When CsCu2Cl3 (Cmcm) is measured, the optical gap is 4.33 eV (film, 90 K, optical absorption). PBEsol gives CsCu₂Cl₃ (Cmcm) (biaxial ε∥ = +4.5%, (001) plane) a calculated energy band gap of 1.91 eV.
HSE06@PBE predicts that a two-dimensional (2D) nanosheet of ordered GeS₁.₅Se₀.₅ has a calculated energy band gap of 0.87 eV.
revTPSS gives Y₆InGaN₈ (C2/m) a calculated energy band gap of 0.76 eV.
In the lab, MgSe (F-43m) shows a band gap of 4.0 eV (zincblende). HSE06 gives zinc-blende MgSe (F4̄3m) a calculated energy band gap of 3.65 eV.